Calculated properties

When a neutral Sn vacancy (site 2 of 2) in Sn2Si4C5Ge (Pm) (24-atom cell) is calculated with DFT-LDA, the density of states within about 0.4 eV of the Fermi energy is 0.159 states/eV per atom. When a neutral Sn vacancy (site 1 of 2) in PdAuSn8 (C2) (30-atom cell) is calculated with DFT (PBE), the density of states within about 0.4 eV of the Fermi energy is 0.448 states/eV per atom. We ran DFT-LDA on neutral V_Zr in Hf2ZrS5Te (P3m1, #156) (periodic cell with 36 atoms) (remark: doubtful) and found that its density of states within about 0.4 eV of the Fermi energy is 0.218 states/eV per atom. We ran WC on TiNbCoRu (Imma, #74) and found that its density of states within about 0.4 eV of the Fermi energy is 0.830 states/eV per atom, its near-E_F spin polarization is 17.24 % and its maximum local spin moment is 1.259 μB. We ran SCAN on neutral V_Ti (next to 8 Si and 4 Ta) in ordered Nb0.5Ta0.5TiSi2 (Pmmm, #47) (periodic cell with 32 atoms) and found that its density of states within about 0.4 eV of the Fermi energy is 0.449 states/eV per atom. When ordered Nb3Al0.5Ga0.5 (Pm-3, #200) is calculated with WC, the density of states within about 0.4 eV of the Fermi energy is 1.270 states/eV per atom. We ran DFT (PBE) on Li substituting for Cu in CuAl5 (Cmmm) (1 in 6) and found that its density of states within about 0.4 eV of the Fermi energy is 0.350 states/eV per atom. We ran DFT (PBEsol) on ordered Mg0.5Zn0.5 (Amm2, #38) and found that its density of states within about 0.4 eV of the Fermi energy is 0.307 states/eV per atom. When Fe_Cu in CuCr2Se4 (I41/amd, #141) (substitution level 1/4) is calculated with DFT (PBEsol) (remark: doubtful: the average over energy may be far from the value at the Fermi level itself, and can even change the other way), the density of states within about 0.4 eV of the Fermi energy is 0.410 states/eV per atom. We ran DFT (PBEsol) on Cu_Ni (site 2 of 2) in Co2NiAg (P3m1, #156) (doped with 25% copper) (remark: doubtful) and found that its density of states within about 0.4 eV of the Fermi energy is 1.041 states/eV per atom, its near-E_F spin polarization is -66.73 % and its total spin moment m_s of the cell is 15.38 μB. We ran PBEsol+SOC on InGaTeSe (P2/m) and found that its density of states within about 0.4 eV of the Fermi energy is 0.394 states/eV per atom. When a sheet of ZrPtSe2Te2 is calculated with revPBE (remark: doubtful: the average over energy may be far from the value at the Fermi level itself, and can even change the other way), the density of states within about 0.4 eV of the Fermi energy is 0.201 states/eV per atom. When Ge_As (site 3 of 8) in As4P (Cm, #8) (substitution level 1/24) is calculated with DFT-LDA, the density of states within about 0.4 eV of the Fermi energy is 0.160 states/eV per atom. In the lab, Co (P63/mmc) shows a plasma energy of 3.97 eV (Drude fit by eye to infrared optical constants) and a product of resistivity and mean free path of 12.2 10⁻¹⁶ Ω m² (film, by Fuchs' model, Fuchs-Sondheimer fit of resistivity against thickness). In the lab, Co (cubic close-packed (fcc), nanocrystalline, Fm-3m) shows an ordered moment of 1.8 μB (film, 21.6 nm, for Co, 300 K, SQUID magnetometry). We ran DFT (PBE) on cobalt (Fm-3m, #225) and found that its density of states within about 0.4 eV of the Fermi energy is 1.092 states/eV per atom, its near-E_F spin polarization is -73.21 %, its maximum local spin moment is 1.732 μB, its directionally averaged bare plasma frequency is 7.558 eV and its ρ × λ (directional average) is 4.586 10⁻¹⁶ Ω m². We ran SCAN on neutral V_Al (site 1 of 3) in Ag2Al5 (R-3m, #166) (periodic cell with 28 atoms) and found that its density of states within about 0.4 eV of the Fermi energy is 0.317 states/eV per atom. We ran r2SCAN meta-GGA on neutral V_W in ZrWC (P3m1, #156) (periodic cell with 27 atoms) and found that its density of states within about 0.4 eV of the Fermi energy is 0.459 states/eV per atom. We ran PW91 on neutral V_Mo (site 3 of 3) in NbMo3As4 (Pm, #6) (32-atom supercell, -1% in-plane biaxial strain, (001)-oriented in the ordered crystal's frame) and found that its density of states within about 0.4 eV of the Fermi energy is 0.543 states/eV per atom. When TaWMo2S5Se3 (Pm) is calculated with DFT-LDA (remark: doubtful), the density of states within about 0.4 eV of the Fermi energy is 0.255 states/eV per atom. When Ta6S6AsSe5 (Cm, #8) (distant dopant pair) is calculated with DFT-LDA, the density of states within about 0.4 eV of the Fermi energy is 0.675 states/eV per atom. When alpha-tantalum hemicarbide (P-3m1, #164) (with -1.5% equibiaxial strain applied parallel to (0001)) is calculated with DFT (PBEsol), the density of states within about 0.4 eV of the Fermi energy is 0.277 states/eV per atom. When Ni3In2S2 shandite is calculated with r2SCAN meta-GGA, the density of states within about 0.4 eV of the Fermi energy is 0.442 states/eV per atom. When O_N (next to 4 Hf, 1 Ti and 1 Zr) in ordered Hf0.5Zr0.25Ti0.25N (Cmmm, #65) (doped with 12.5% oxygen) is calculated with DFT (PBE), the density of states within about 0.4 eV of the Fermi energy is 0.366 states/eV per atom. We ran DFT (PBEsol) on neutral V_N (site 1 of 2) in Hf5CN4 (R-3m, #166) (periodic cell with 30 atoms) (remark: doubtful) and found that its density of states within about 0.4 eV of the Fermi energy is 0.275 states/eV per atom. When Ru2IrCo (P3m1, #156) is calculated with DFT (PBEsol), the density of states within about 0.4 eV of the Fermi energy is 1.036 states/eV per atom, the near-E_F spin polarization is -7.21 % and the maximum local spin moment is 1.724 μB.